Calculated properties

r2SCAN+D4 predicts that Te3SeO8 (P-1) has a volume of 14.7 A^3/atom. In the lab, it shows a volume of 14.64 Å³/atom (diffraction).

r2SCAN meta-GGA predicts that rhombohedral Gd7CoSc8O16 (R-3m, no. 166) has a volume of 16.9 A^3/atom.

r2SCAN meta-GGA predicts that triclinic Ga15Sn8NbO32 (P1, no. 1) has a volume of 15.2 A^3/atom.

r2SCAN+rVV10 gives tetragonal DyScSb (P4/nmm, no. 129) a volume of 25.2 A^3/atom.

r2SCAN meta-GGA predicts that Sr2NiSi (Amm2) has a volume of 27.1 A^3/atom.

r2SCAN+rVV10 gives orthorhombic Bi2WO6 (Pca2_1, no. 29) a volume of 13.4 A^3/atom. As measured, it has a volume of 13.55 Å³/atom (diffraction).

r2SCAN meta-GGA gives NaCuIn4 (Cmcm) a volume of 23.0 A^3/atom.

r2SCAN+rVV10 predicts that triclinic In2Se3 (P1, no. 1) (no spin) has a volume of 26.4 A^3/atom. In experiments on In2Se3 (R-3m), the volume is 27.85 Å³/atom (diffraction).

r2SCAN meta-GGA gives Ti5NbC6 (C2/m) a volume of 10.3 A^3/atom.

r2SCAN meta-GGA gives SrMg9Ag3 (C2/m) a volume of 22.2 A^3/atom.

r2SCAN+D4 predicts that HgC4N2H14Cl4 (P21/c) has a volume of 10.9 A^3/atom. In the lab, it shows a volume of 10.93 Å³/atom (293 K, diffraction).

r2SCANh gives tetragonal SrMg28CdZn2O32 (I4/mmm, no. 139) a volume of 9.7 A^3/atom.

r2SCAN+rVV10 predicts that Ca2Ga2Se5 (P-3m1) has a volume of 25.8 A^3/atom.

r2SCAN meta-GGA predicts that monoclinic U2Al (C2/m, no. 12) has a volume of 20.6 A^3/atom.

HSE06 hybrid DFT predicts that monoclinic LaGaGe2O7 (P2_1/c, no. 14) has a volume of 12.8 A^3/atom.

r2SCAN meta-GGA predicts that monoclinic Mg17CdAl11 (Cm, no. 8) has a volume of 19.9 A^3/atom.

r2SCAN meta-GGA gives Ti2MoPb (P4/mmm) a volume of 17.8 A^3/atom.

r2SCAN meta-GGA gives monoclinic Fe3Ir8 (C2/m, no. 12) a volume of 13.7 A^3/atom.

r2SCAN meta-GGA gives tetragonal Pb3SnTe4 (P4/mmm, no. 123) a volume of 34.3 A^3/atom.

r2SCAN meta-GGA gives SrCo2As2 (I4/mmm) a volume of 18.2 A^3/atom.

r2SCAN meta-GGA predicts that ErCu3Se3 (R-3) (no spin) has a volume of 19.4 A^3/atom.

r2SCAN meta-GGA gives rhombohedral Ti3NbC2 (R-3m, no. 166) a volume of 13.4 A^3/atom.

r2SCAN meta-GGA predicts that orthorhombic La2NiSi (Amm2, no. 38) has a volume of 24.2 A^3/atom.

r2SCAN+U gives monoclinic Bi7Cu16HfO32 (C2, no. 5) a volume of 11.4 A^3/atom.

r2SCAN+rVV10 gives orthorhombic Sr2ZnP2 (Cmc2_1, no. 36) a volume of 25.0 A^3/atom.

r2SCAN+rVV10 predicts that rhombohedral BaCe(CO3)2F (R-3m, no. 166) has a volume of 12.7 A^3/atom. Experiment gives it a volume of 12.98 Å³/atom (diffraction).

r2SCAN meta-GGA predicts that hexagonal La7Rh3 (P6_3mc, no. 186) has a volume of 29.4 A^3/atom.

r2SCAN meta-GGA gives MgRh31 (Pm-3m) a volume of 13.8 A^3/atom.

r2SCAN meta-GGA predicts that triclinic CaHf15O31 (P1, no. 1) has a volume of 11.5 A^3/atom.

r2SCAN+rVV10 gives cubic ordered In0.875Al0.125As (F-43m, no. 216) a volume of 27.4 A^3/atom.

DFT-LDA predicts that triclinic Sc15In16VS48 (P1, no. 1) has a volume of 21.9 A^3/atom.

r2SCAN meta-GGA gives tetragonal Y2RuAg (P4/mmm, no. 123) a volume of 21.8 A^3/atom.